How well do first-principles methods describe full-Heusler VFe2Si?

### Lattice constant a
| source | value | notes |
|---|---|---|
| expt. | 5.67 Å | L2_1 |
| expt. | 5.63 Å | diffraction |
| expt. | 5.675 Å | L2_1 |
| PBEsol | 5.56 Å | calculated |

### Volume
| source | value | notes |
|---|---|---|
| expt. | 11.15 Å³/atom | diffraction |
| SCAN | 10.8 Å³/atom | calculated |
| PBEsol | 10.74 Å³/atom | calculated |
| WC | 10.89 Å³/atom | calculated |
| LDA | 10.48 Å³/atom | calculated |
| PBE | 11.17 Å³/atom | calculated |
| r2SCAN | 11.15 Å³/atom | calculated |
| PET-OMat-S (machine-learned potential) | 11.13 Å³/atom | calculated |